Computed values

Compound & Symmetry & Case & Method & Remark & Enthalpy of formation [eV atom⁻¹] & measured \\
\hline
BaSb$_{2}$ & C2/m & - & DFT-PBEsol & - & -0.72 & - \\
WMo$_{2}$VTe$_{8}$ & Pm & - & DFT-PBE & doubtful: it includes the strain energy of another functional's geometry & -0.16 & - \\
GeInGaS4 & I-4m2 & - & DFT-PBE & - & -0.30 & - \\
Cd$_{2}$SnBr$_{6}$ & - & 2D sheet & DFT-PBE & - & -0.94 & - \\
InGa$_{4}$AlAs$_{6}$ & Cm & - & DFT-PBEsol & - & -0.29 & - \\
W$_{4}$S$_{3}$Se$_{5}$ & P3m1 & - & PBE+D3(BJ) & - & -0.71 & - \\
Ag$_{5}$CoSn$_{2}$ & Pmm2 & - & MACE-MPA-0 (machine-learned potential) & - & 0.10 & - \\
Pb2NbZrO6 & P4/mmm & - & SevenNet-0 (machine-learned potential) & - & -2.18 & - \\
cubic perovskite cesium cadmium fluoride & - & - & DFT (LDA) & - & -2.63 & - \\
Sr$_{2}$TiRuO$_{6}$ & I4/m & - & DFT-PBEsol & - & -2.60 & - \\
MgZnO$_{2}$ & Pmmn & - & SCAN & doubtful: it includes the strain energy of another functional's geometry & -2.31 & - \\
MoPb$_{2}$ & P6$_{2}$22 & - & optB88-vdW & - & 0.71 & - \\
SiIn & Fm-3m & - & PW91 & doubtful: it includes the strain energy of another functional's geometry & 0.43 & - \\
rock-salt MgO & - & - & rev-vdW-DF2 & - & -2.97 & formation enthalpy = -601.7 kJ/mol (298 K, Kubaschewski thermochemical tables) \\
CsTiOSe & Pmm2 & - & DFT (LDA) & - & -1.67 & - \\
WMo$_{2}$N$_{3}$ & C2/m & C2/m-ordered, unlike-pair fraction 50% & optB88-vdW & doubtful: it includes the strain energy of another functional's geometry & -0.53 & - \\
Ba$_{3}$SnTi$_{2}$O$_{9}$ & Amm2 & - & TPSS & - & -2.90 & - \\
Ag$_{2}$PtV$_{3}$O$_{8}$ & Cmc2$_{1}$ & - & PBE+U & - & -1.59 & - \\
In$_{3}$Al$_{2}$P$_{2}$As$_{3}$ & R3m & - & rSCAN & doubtful: it includes the strain energy of another functional's geometry & -0.47 & - \\
Zn2InScO5 & P63/mmc & - & RPBE & doubtful: it includes the strain energy of another functional's geometry & -1.89 & - \\
SnGe2Si3N8 & Pm & - & SCAN & doubtful: it includes the strain energy of another functional's geometry & -0.59 & - \\
ScTaSb2Cl2 & P2/m & - & PBE+D3(BJ) & - & -0.68 & - \\
L11 PdPt & - & - & PET-OMat-S (machine-learned potential) & - & -0.05 & - \\
TaVO$_{5}$ & I4mm & - & DFT-r2SCAN & doubtful: it includes the strain energy of another functional's geometry & -2.57 & - \\